DFT results

AgHg2BTe4 [I-4] by hybrid DFT (HSE06) => calculated smallest direct gap 0.552 eV, hole effective mass (harmonic mean over directions) 0.126 mₑ
GaAlInB2N5 [Cm], -1.6% (001) biaxial strain by DFT-PBEsol => E_strain 6.361 meV per atom, average in-plane stress (tensile positive) -6.933 GPa
In5NP2As2 [R3m], -2.4% (0001) biaxial strain by GFN1-xTB (tight binding) => E_strain 9.378 meV per atom, average in-plane stress (tensile positive) -2.523 GPa
YIrAl4Si2 [P4/mmm] by PET-OMAD-S (machine-learned potential) => mean atomic volume 17.5 Å^3/atom
ilmenite-type MgGeO3 [R-3] by HLE16 => calculated VBM–CBM gap 4.44 eV [measured: MgGeO3 (Pbca): optical gap = 5.68 eV (polycrystal, 295 K, diffuse reflectance)]
SnGe8Pb3 [Pmm2] by r2SCAN+SOC => N(E) within ~0.4 eV of E_F 0.144 states/eV per atom
LuIr [P63/mmc] by DFT (r2SCAN) => E_f -0.85 eV per atom [measured: LuIr (Pm-3m): formation enthalpy = -171 kJ/mol (298 K, high temperature calorimetry)]
LuTiAl6 [P-6m2] by DFT-PBEsol => mean atomic volume 16.7 Å^3/atom
In3Al2As5 [R3m] by r2SCANh => calculated smallest direct gap 1.171 eV
dolomite CaMgC2O6, under uniaxial strain of +1.5% in the [0001] direction by PET-OMAD-S (machine-learned potential) => E_strain 0.604 meV per atom, σ (uniaxial, tension positive) 1.186 GPa
InTaO4 [Cmmm] by AM05 => calculated VBM–CBM gap 2.46 eV
Ag3Mg2BiO6 [C2/m] by DFT (r2SCAN) => E_f -1.39 eV per atom